Computed values

Q: What does r2SCAN+D3(BJ)-ATM give for CCl₂F₃I (Cmce) (uniaxial strain ε = -1.2% along [001])?
A: The calculated E_g^dir is 2.519 eV.

Q: What does PBEsol+D3(BJ) give for silicon dioxide (SiO₂) (P6₂22) (uniaxial strain ε = +2.4% along [0001])?
A: The calculated E_g^dir is 5.727 eV.
Experimentally, unstrained SiO2 (P42/mnm) has an optical gap of 8.75 eV (single crystal, 290 K, optical absorption threshold).

Q: What does HSE give for PbCdSe₂ (Pmmn)?
A: The calculated E_g^dir is 1.442 eV.

Task: estimate the PBE0-1/3 result for In2Al5As4P3 (R3m) (at 2 GPa).
Answer: calculated E_g^dir 3.176 eV

Q: What does r²SCAN give for Ba₃SrSi₂O₈ (Amm2)?
A: The calculated E_g^dir is 3.826 eV.

Q: What does HSE give for PbCdSeTe (P4̄m2)?
A: The calculated E_g^dir is 1.480 eV.

Q: What does HSE06+D3 give for C₅F₃BrOS (P2₁/c)?
A: The calculated E_g^dir is 4.202 eV.

Task: estimate the GW (G0W0@PBE) result for cesium lead tribromide (CsPbBr₃) (R3̄c).
Answer: calculated E_g^dir 3.142 eV

Q: What does sX-LDA give for TeAsI (P21/m)?
A: The calculated E_g^dir is 1.044 eV and the ΔE relative to P3m1 is -2.01 meV/atom.

Task: estimate the HSE06@PBE result for a freestanding sheet of SnGeS₃ (in-plane ε_xx = ε_yy = +1%).
Answer: calculated E_g^dir 2.851 eV

Task: estimate the RS-DDH+SOC result for Li₄Pb₂S₅O (Cm).
Answer: calculated E_g^dir 1.536 eV

Q: What does r²SCAN give for RbPbBi (P6₃mc) (with the lattice vectors of RbSnBi)?
A: The calculated E_g^dir is 0.376 eV.

Task: estimate the SCAN0 result for CsKGe2Sb2 (P3m1) (on the lattice of CsKGe2As2).
Answer: calculated E_g^dir 2.182 eV and median optical transition energy 4.719 eV

Q: What does GGA-PBEsol give for Li₂PbNb₂O₇ (I4/mmm)?
A: The calculated E_g^dir is 2.172 eV.

Task: estimate the ωB97X result for C₆H₆In₂F₂O₄ (P1̄).
Answer: calculated E_g^dir 9.365 eV

Q: What does HSE give for CaNa₂Se₂ (P3̄m1)?
A: The calculated E_g^dir is 3.345 eV and the directional harmonic mean hole mass ⟨1/m_h*⟩⁻¹ is 1.105 m0.

Task: estimate the r2SCAN+D3(BJ) result for C₂₀H₁₄N₂ (P1̄) (at 1 gigapascals).
Answer: calculated E_g^dir 2.249 eV

Task: estimate the DSH result for Na2FeC5N6H4O3 (Pnnm) (-3% biaxial strain in the (001) plane).
Answer: calculated E_g^dir 6.024 eV
Experiment gives unstrained Na2FeC5N6H4O3 (Pnnm) an optical gap of 2.5 eV (single crystal, along c, 100 K, polarized absorption).

Q: What does HSE give for Ca3SiO (Pnma) (-2.25% uniaxial strain along [100], other dimensions held)?
A: The calculated E_g^dir is 0.567 eV, the energy relative to the unstrained structure is 4.833 meV/atom and the longitudinal stress in uniaxial tension (+) or compression (−) is -3.239 GPa.
In the lab, unstrained Ca3SiO (Pnma) shows a band gap of 0.87 eV (powder, diffuse reflectance).

Task: estimate the DFT-LDA result for CdHgZn₄Se₆ (P3m1) (remark: doubtful: the gap is so narrow that the bands may be crossed or inverted).
Answer: calculated E_g^dir 0.036 eV

Task: estimate the rVV10 result for GeH₃BCl₅NSi (P2₁/m).
Answer: calculated E_g^dir 4.822 eV

Q: What does HSE06+D3(BJ) give for H₄Hg₂P₂BrCl (Pmm2)?
A: The calculated E_g^dir is 3.666 eV.

Task: estimate the M08-HX result for CsYHgSe₃ (Cmcm).
Answer: calculated E_g^dir 4.607 eV
Measurements on it find a band gap of 2.54 eV (orthorhombic, single crystal, (001) face, measured on (001) crystal face).

Q: What does DD-r2SCANH give for CrInO₄ (P3̄m1)?
A: The calculated E_g^dir is 3.999 eV.